O1 V2 Zr1 in Cmmm, orthorhombic was studied in PBEsol, where its atomic volume equals 13.0 Å^3/atom. Within HSE06+BSE, ScAl3N4 in Amm2 (-2.4% uniaxial strain along [010], other dimensions held) is found to have an Eb (lowest direct exciton) of 0.391 eV and a n at 589 nm including e–h interaction of 2.387. Within HSE06, Mo2 Nb3 in I4/mmm, tetragonal is found to have a formation energy of -0.13 eV atom⁻¹. Within BLYP, Ag1 Au1 La1 Si2 in F222, orthorhombic is found to have an electronic density of states near the Fermi level (within about 0.4 eV) of 0.294 states/eV per atom and a max. Γ phonon freq. (computed cell) of 386.2 cm^-1. Within r2SCAN, Gd1 I6 In2 Rb1 in R3, rhombohedral is found to have a bulk elastic modulus of 11 GPa. Bi2 Ca4 O1 in I4/mmm, tetragonal (sheared by +3% between the [100] and [001] axes) was studied in PBEsol (remark: doubtful), where its εs equals 33.6. Cs1 Nd1 O2 in R-3m, rhombohedral (at p = 4 GPa) was studied in vdW-DF2, where its highest spin magnetic moment among all atomic sites equals 2.850 μB. Within HSE12s, Al3 Ga1 P1 Sb3 in Cm, monoclinic is found to have an atomic volume of 26.8 Å^3/atom. Within SCAN+rVV10, Ca1 Se3 Sn2 in P-3m1, trigonal is found to have a formation energy of -0.97 eV atom⁻¹. chalcopyrite zinc silicon phosphide (+1.6% uniaxial deformation along [100]) was studied in PBEsol, where its elastic strain energy equals 1.498 meV atom⁻¹ and its uniaxial tensile stress (negative in compression) equals 1.670 GPa. nickel tungstate (NiWO4) in P2/c, monoclinic (+2% equibiaxial strain in (001), other strain components zero) was studied in r2SCAN (remark: not the ground state; without LO-TO splitting), where its highest-frequency Γ mode without LO–TO splitting equals 854 cm^-1. In the lab, unstrained NiWO4 (wolframite, monoclinic, P2/c) shows a highest zone-centre phonon of 891 cm⁻¹ (powder, Raman). Ge3 S2 Se1 Te3 in R3, rhombohedral was studied in r²SCAN+rVV10, where its formation energy equals -0.04 eV atom⁻¹.